compound	symmetry	system	functional	remark	result	measured
LaNiGa2	Cmmm	(100) surface, 4.3 Å film	GGA-PBE	-	γ_surf 1.11 J/m2	-
MoSSe	Cm	sheet, 1 layer	DFT-LDA	-	valence band maximum below the vacuum level 5.71 eV	-
SrAgCoAs2	P4/nmm	(100) surface, 6.5 Å film	GGA-PBE	-	density of states within about 0.2 eV of the Fermi energy 0.599 states/eV per atom	-
2H ε-gallium selenide	-	2D sheet, 4 layers	GLLB-SC	-	effective mass of electrons 0.15 mₑ	-
Ge4Si3C	R3m	(11-20) surface, 3.7 Å film	DFT-LDA	doubtful: it includes the strain energy of another functional's geometry	γ_surf 0.75 J/m2	-
Cu2O	Pn-3m	(111) surface, 9.8 Å film	revPBE	-	valence band maximum below the vacuum level 4.60 eV	ionisation energy = 5.62 eV (cuprite, simple cubic, (111) face, 300 K, photoemission with 6 eV laser light)
Zn4SO3	P-43m, no. 215	N-on-O substitution, 1 in 12	AM05	doubtful: the moment doesn't fit the electron count, so bands are partly filled on this k-mesh	total spin moment m_s of the cell 0.647 Bohr magnetons; highest spin moment of any atom 0.194 Bohr magnetons	-
GeSi13	R3m, no. 160	-	DFT-LDA	doubtful: the k-points may have missed a band edge, or a crossing of bands	calculated largest eigenvalue gap in the neighborhood of the Fermi level 0.569 eV; calculated energy gap between occupied and unoccupied states 0.569 eV	-
barium zincate (10-10) surface	P3_121, no. 152	6.8 Å film	GGA-PBEsol	-	valence band maximum below the vacuum level 4.21 eV	-
NiAgCu2 intermetallic	P3m1, no. 156	-	DFT-LDA	-	density of states within about 0.4 eV of the Fermi energy 0.691 states/eV per atom	-
Sc4Al3GaO12	R3	-	GGA-PBEsol	-	mass per unit volume 4.248 g/cm³; average nearest-neighbor distance 1.955 angstrom; lattice constant a 5.088 angstrom; unit-cell edge length c 27.32 angstrom; average bond length from Al to its 6 closest atoms 1.952 angstrom; average bond length from Ga to its 6 closest atoms 2.028 angstrom	-
TiPt8	I4/mmm	-	r²SCAN	-	density of states within about 0.4 eV of the Fermi energy 0.780 states/eV per atom	-
AgCu intermetallic	P4/nmm, no. 129	(0 0 1) slab, 7.2 Å film	DFT-LDA	-	work function 4.66 eV	-
W2Mo intermetallic	Fmmm, no. 69	-	r²SCAN	-	calculated E_gap 0.00 eV	-
tetragonal zirconia (1 0 0) surface	-	9.1 Å film	HSE	-	conduction band minimum below the vacuum level 1.68 eV	ZrO2 (phase not stated): electron affinity = 2.07 eV
Sn3S2Se4	Cm, no. 8	2D sheet, 1 layer	r²SCAN+rVV10	doubtful	effective mass of electrons 0.34 mₑ	-
θ-alumina	C2/m, no. 12	neutral Al vacancy defect (4-fold site), 30-atom cell	GGA-PBEsol	-	calculated largest eigenvalue gap in the neighborhood of the Fermi level 4.373 eV; calculated energy gap between occupied and unoccupied states 0.123 eV	undoped Al2O3 (θ, C2/m): band gap = 7.4 eV
GeMg2Se3 (11-20) surface	P-3m1, no. 164	7.9 Å film	HSE	-	calculated E_gap 1.91 eV	-
PbGe3	P3m1	(11-20) surface, 10.5 Å film	PBE+D3	doubtful: it includes the strain energy of another functional's geometry	γ_surf 0.63 J/m2	-
ZrSnS4	Imma	-	GGA-PBEsol	doubtful: it includes the strain energy of another functional's geometry	ΔH_f -1.02 eV per atom	-
Sr2ZrMnO6	P4/mmm	-	GGA-PBE	not the ground state	volume per atom 12.8 Å³/atom	-
indium gallium telluride InGaTe2	R-3m, no. 166	(11-20) slab, 4.2 Å film	PET-MAD-S 1.6 (machine-learned potential)	-	γ_surf 0.09 J/m2	-
CsInSe3	P21/c	-	GGA-PBEsol	-	shortest interatomic contact 2.413 angstrom	-
VMo3 intermetallic	Cmmm, no. 65	(0 1 0) slab, 4.4 Å film	GGA-PBEsol	-	work function 4.58 eV	-
Pd2GeSi	Pmc2_1, no. 26	-	r²SCAN	-	density of states within about 0.4 eV of the Fermi energy 0.276 states/eV per atom	-
2H-MoS2	P63/mmc	neutral Mo vacancy, under +1% of biaxial strain in the (0001) plane, 24-atom cell	PBE+D3(BJ)	-	average outward breathing displacement of the defect's nearest neighbours -0.002 angstrom; maximum host-atom displacement Δr_max 0.037 angstrom	-
In3GaSe2S2	P3m1, no. 156	-	PBEsol+D3(BJ)	-	hole conductivity effective mass (directional harmonic mean) 0.168 mₑ	-
VSnSe3S	-	2D sheet	MACE-MPA-0 (machine-learned potential)	doubtful: the cell and its end members may not have kept one structure	E_mix (reference: VSnSe4 and VSnS4 sheets of the same type) -1.838 meV per atom	-
gallium aluminum antimonide GaAl4Sb5	R3m, no. 160	-	GGA-PBEsol	-	volume per atom 29.2 Å³/atom	-
titanium cobalt nickel silicide TiCoNi2Si2	Pmc2_1, no. 26	(0 1 0) slab, 6.8 Å film	DFT-LDA	-	average nearest-neighbor distance 2.291 angstrom; slab thickness d between the centres of the outermost atoms 5.585 angstrom; shortest interatomic contact 2.160 angstrom	-
scandium indium aluminum oxide ScInAl2O6	R3, no. 146	Si-on-Al substitution (site 1 of 2), 12.5% Si	optB86b-vdW	doubtful	total spin moment m_s of the cell 0.407 Bohr magnetons; highest spin moment of any atom 0.104 Bohr magnetons	-
yttrium scandium indium nitride Y3Sc2InN6	Cm, no. 8	-	TPSS	-	hole conductivity effective mass (directional harmonic mean) 0.399 mₑ	-